crystal; symmetry; case; functional; result; lab value
brookite TiO2; Pbca; (010) surface, 4.6 Å film; DFT-HSE06; computed minimum direct band gap 5.056 eV; bulk TiO2 (brookite, Pbca): band gap 3.14 eV
Rb2MgCdF6; Fm-3m; (110) surface, 11.9 Å film; DFT-HSE06; computed minimum direct band gap 5.008 eV; -
GaCl; C2/m, #12; isolated sheet, number of layers: 2; HSE06+D3; "computed minimum direct band gap 1.499 eV; harmonic average of the effective mass of holes over crystal directions 0.142 mₑ"; -
Li2TlCl3; -; thin film exposing the (010) face, roughly 8 angstroms thick, using the ordered phase's crystallographic axes, outermost thallium atoms replaced by cesium; DFT-HSE06; computed minimum direct band gap 5.309 eV; -
Cd2SnS2Se; P3m1; -; DFT-HSE06; computed minimum direct band gap 1.357 eV; -
RbNaMgO2; -; (001) film, about 9 Å thick (on the ordered crystal's own axes), with Cs for the outermost Rb; HSEsol+SOC; computed minimum direct band gap 2.766 eV; -
YAgSe2; P-421m; -; DFT-r2SCAN; computed minimum direct band gap 1.351 eV; -
Mo2RuTe4(100) surface; P-1, #2; thickness t = 13.8 Å; DFT-HSE06; computed minimum direct band gap 0.639 eV; -
NaIO3; Pnma; (100) surface, 6.4 Å film; DFT-HSE06; computed minimum direct band gap 5.163 eV; -
KTlCdSnTe4; I222; (001) surface, 12.7 Å film; DFT-PBEsol; computed minimum direct band gap 1.103 eV; -
LiInSe2; R-3m, #166; -; rev-vdW-DF2; computed minimum direct band gap 1.037 eV; LiInSe2 (Pna21): band gap 2.83 eV (300 K, UV-vis-NIR transmission)
LiTl2GaF6(11-20) surface; P-3m1, #164; thickness t = 11.7 Å; DFT-HSE06; computed minimum direct band gap 6.074 eV; -